Computed values

With PBEsol+SOC, we obtain for NiSnO3 in R3c (remark: not the ground state) a maximum atom-resolved spin moment of 1.547 μB and a magnitude of the largest atomic orbital magnetic moment of 0.134 μB.
Calculations on CoC₂N₂S₂ in C2/m, #12 (P = 2 GPa) with N12 yield a maximum atom-resolved spin moment of 0.835 μB. When CoC2N2S2 (C2/m) at ambient pressure is measured, the ordered moment is 3.018 μB (for Co, 1.5 K, powder neutron diffraction).
With DFT (r2SCAN), we obtain for TiCrNiAl in F4̄3m, #216 (uniaxial strain ε = -1.2% along [001]) a maximum atom-resolved spin moment of 3.582 μB, an E_strained − E_unstrained of 0.583 meV/atom and a uniaxial stress σ (positive in tension) of -1.131 GPa.
Calculations on Mg₃CoMn₆O₁₆ in P3m1, #156 with r2SCAN0 (remark: not the ground state) yield a maximum atom-resolved spin moment of 2.770 μB.
With hybrid DFT (HSE06), we obtain for MgMn₅SSe₅ in Cm, #8 (remark: not the ground state) a maximum atom-resolved spin moment of 4.663 μB.
Calculations on LiFeCl4 in I-4 with hybrid DFT (HSE06) (remark: doubtful: it relaxed to a cell whose proportions differ from the given one's by over 8%) yield a maximum atom-resolved spin moment of 4.044 μB.
Calculations on NaCeSe₂ in R3̄m, #166 with DFT (r2SCAN) yield a maximum atom-resolved spin moment of 1.011 μB.
With hybrid DFT (HSE06), we obtain for MnCoZn₄ in P4/mmm, #123 (remark: doubtful: the run may have ended in a false, metastable or unconverged electronic or spin state) a maximum atom-resolved spin moment of 4.254 μB.
Calculations on CdMn₂SnO₆ in R3, #146 with PBEsol+SOC yield a maximum atom-resolved spin moment of 4.325 μB and a magnitude of the largest atomic orbital magnetic moment of 0.021 μB.
With hybrid DFT (HSE06), we obtain for TiWS2Te2 in P-6m2 (+1% uniaxial strain along [11-20]) a maximum atom-resolved spin moment of 0.076 μB.
Calculations on NaCrTiS₄ in Cm, #8 (P = 10 GPa) with TPSSh yield a maximum atom-resolved spin moment of 2.831 μB.
Calculations on Rb2LiMoF6 in Fm-3m with r2SCAN+D3(BJ) yield a maximum atom-resolved spin moment of 1.967 μB.
With DFT (r2SCAN), we obtain for RbNiBiF₆ in P3, #143 a maximum atom-resolved spin moment of 1.746 μB.
Calculations on Hf₂VS₃Se₃ in P3m1, #156 with vdW-DF-C09 yield a maximum atom-resolved spin moment of 1.381 μB.
With HISS, we obtain for CeNiO₃ in R3̄c, #167 a maximum atom-resolved spin moment of 1.719 μB.
With r2SCAN+SOC, we obtain for Rb₂CrH₅ in P4/mmm, #123 (remark: not the ground state) a maximum atom-resolved spin moment of 3.001 μB and a magnitude of the largest atomic orbital magnetic moment of 0.014 μB.
With r2SCAN+rVV10, we obtain for Ba₂TiMnO₆ in Fm3̄m, #225 (constrained to the Ba₂ZrMnO₆ lattice) a maximum atom-resolved spin moment of 2.706 μB.
Calculations on CoZnSn2O6 in R3 with HISS yield a maximum atom-resolved spin moment of 2.714 μB.
Calculations on GdCuO₂ in P6₃/mmc, #194 (-3% equibiaxial strain in (0001), other strain components zero) with LDA+U yield a maximum atom-resolved spin moment of 6.850 μB.
With MVS, we obtain for PtNi₃O₆ in R3, #146 (+2% biaxial strain parallel to (0001)) a maximum atom-resolved spin moment of 1.610 μB.
With HSE06+D3(BJ), we obtain for FeNO₂F₆ in Cmmm, #65 (P = 6 GPa) a maximum atom-resolved spin moment of 2.561 μB.
With MS1, we obtain for CoPt₃O₆ in Cmmm, #65 (P = 2 GPa) (remark: not the ground state) a maximum atom-resolved spin moment of 2.709 μB.
With optB86b-vdW, we obtain for ScSbMn₂O₆ in R3, #146 (remark: not the ground state) a maximum atom-resolved spin moment of 4.436 μB. Experiment gives it an ordered moment of 4.62 μB (for Mn, 4 K, neutron powder diffraction).
Calculations on MoVTe₄ in P6̄m2, #187 (uniaxial strain ε = -4.5% along [11̄00]) with B3LYP yield a maximum atom-resolved spin moment of 1.318 μB.